Computed values

As3 P1 Pb2 Zn2 [R3m]
functional: DFT (r2SCAN)
volume: 26 Å³ per atom

N2 Ti1 V1 [P-3m1]
functional: MACE-MPA-0 (machine-learned potential)
volume: 9 Å³ per atom

Zn2Al3 [C2/m], -1% biaxial strain in the (100) plane
functional: MACE-MPA-0 (machine-learned potential)
volume: 16 Å³ per atom

Ni6Si2Ge [P-6]
functional: PET-OMat-S (machine-learned potential)
volume: 11 Å³ per atom

Na2 O5 Sn2 [P4/mmm]
functional: DFT-PBE
volume: 14 Å³ per atom

Al1 Co4 Ti1 [F-43m]
functional: DFT (r2SCAN)
volume: 12 Å³ per atom

Cu2 Ga1 In1 O4 [P-3m1], +1% [0001] uniaxial strain
functional: DFT-PBEsol
volume: 12 Å³ per atom

Ag1 Co1 Cu2 [P6/mmm]
functional: MACE-MPA-0 (machine-learned potential)
volume: 17 Å³ per atom

α-MnTe [P63/mmc], -2% biaxial strain in the (0001) plane
functional: DFT-PBE
volume: 23 Å³ per atom
measured: unstrained MnTe (P63/mmc): volume 26.62 Å³/atom (diffraction)

BaSrZr2O6 [Pmm2]
functional: DFT-PBE
volume: 15 Å³ per atom

V6GaAl5 [C2/m]
functional: PET-OMAD-S (machine-learned potential)
remark: doubtful: it relaxed to a cell whose proportions differ from the given one's by over 8%
volume: 14 Å³ per atom

Al1 O6 Sr2 Ta1 [C2/m], +3% [010] uniaxial strain
functional: DFT-PBEsol
volume: 12 Å³ per atom